{"formula": "CaPtCu", "sg": "Pnma", "xc": "r²SCAN+rVV10", "volume [A^3/atom]": 18.5}
{"formula": "monoclinic Ag2CdGeTe3Se", "sg": "No. 8", "xc": "r²SCAN+rVV10", "volume [A^3/atom]": 30.1}
{"formula": "monoclinic Ti3N2", "sg": "No. 12", "xc": "r2SCAN", "volume [A^3/atom]": 11.3}
{"formula": "Hf2Nb2C3", "sg": "R-3m", "xc": "r2SCAN", "volume [A^3/atom]": 13.2}
{"formula": "tetragonal Ti4VSi3", "sg": "No. 140", "xc": "r2SCAN", "volume [A^3/atom]": 14.7}
{"formula": "SrMgP2O7", "sg": "P21/c", "xc": "HSE06", "volume [A^3/atom]": 12.9, "observed": "volume 12.72 Å³/atom (293 K, diffraction)"}
{"formula": "Ac2CdZn", "sg": "Fm-3m", "xc": "r2SCAN", "volume [A^3/atom]": 31.9}
{"formula": "rhombohedral ZnInGaO4", "sg": "No. 160", "xc": "r2SCAN", "volume [A^3/atom]": 11.6}
{"formula": "orthorhombic Er2ZnS4", "sg": "No. 62", "xc": "r²SCAN+rVV10", "volume [A^3/atom]": 23.1}
{"formula": "tetragonal LaPd12", "sg": "No. 139", "xc": "r2SCAN", "volume [A^3/atom]": 16.6}
{"formula": "orthorhombic V3AsN", "sg": "No. 63", "xc": "r2SCAN", "volume [A^3/atom]": 12.1}
{"formula": "stannite Ag2CdGeSe4", "sg": "I-42m", "xc": "r2SCAN", "volume [A^3/atom]": 26.4}
{"formula": "LuCoO3 perovskite", "sg": "No. 62", "xc": "r2SCAN", "volume [A^3/atom]": 9.9, "observed": "volume 10.01 Å³/atom (diffraction)"}
{"formula": "hexagonal CaZrPt2As2", "sg": "No. 194", "xc": "r2SCAN", "volume [A^3/atom]": 19.8}
{"formula": "Co3Be5", "sg": "Cmmm", "xc": "r2SCAN", "volume [A^3/atom]": 8.3}
{"formula": "orthorhombic Mn5Co", "sg": "No. 65", "xc": "r2SCAN", "volume [A^3/atom]": 13.6}
{"formula": "PrCr2Al20", "sg": "Fd-3m", "xc": "r2SCAN", "volume [A^3/atom]": 16.3, "observed": "volume 16.61 Å³/atom (298 K, diffraction)"}
{"formula": "trigonal CaAlSiH", "sg": "No. 156", "xc": "r2SCAN", "volume [A^3/atom]": 17.4}
{"formula": "rhombohedral As2Se3", "sg": "No. 166", "case": "non-spin-polarized", "xc": "r²SCAN+rVV10", "volume [A^3/atom]": 23.1, "observed": "As2Se3 (P21/c): volume 25.62 Å³/atom (diffraction)"}
{"formula": "K3Ca2RuO6", "sg": "C2/m", "xc": "r2SCAN", "volume [A^3/atom]": 14.6}
{"formula": "rhombohedral Na2CaSi4", "sg": "No. 166", "xc": "r²SCAN+rVV10", "volume [A^3/atom]": 24.2}
{"formula": "monoclinic Gd2ZrO5", "sg": "No. 15", "xc": "HSE06", "volume [A^3/atom]": 14.0}
{"formula": "LiNiVO4", "sg": "Imma", "xc": "HSE06", "volume [A^3/atom]": 9.8}
{"formula": "Zn3TeS2", "sg": "Cmc21", "xc": "r²SCAN+rVV10", "volume [A^3/atom]": 22.0}
{"formula": "HfIr3B4", "sg": "P63/m", "xc": "r2SCAN", "volume [A^3/atom]": 10.9, "observed": "volume 10.75 Å³/atom (diffraction)"}
{"formula": "orthorhombic HfW23N48", "sg": "No. 21", "xc": "r2SCAN", "volume [A^3/atom]": 21.0}
{"formula": "trigonal Sc36In18BN18", "sg": "No. 156", "case": "non-spin-polarized", "xc": "r2SCAN", "volume [A^3/atom]": 17.0}
{"formula": "hexagonal LiLaTl", "sg": "No. 189", "xc": "r2SCAN", "volume [A^3/atom]": 27.7}
{"formula": "Sc2TeS2", "sg": "Immm", "xc": "r2SCAN", "volume [A^3/atom]": 25.2}
{"formula": "CaPbSe2", "sg": "R-3m", "xc": "r²SCAN+rVV10", "volume [A^3/atom]": 27.6}
{"formula": "B2 YIn", "sg": "No. 221", "xc": "r²SCAN+rVV10", "volume [A^3/atom]": 26.1, "observed": "volume 27.65 Å³/atom (diffraction)"}
{"formula": "rhombohedral AlAsO3", "sg": "No. 148", "xc": "r²SCAN+D4", "volume [A^3/atom]": 12.4}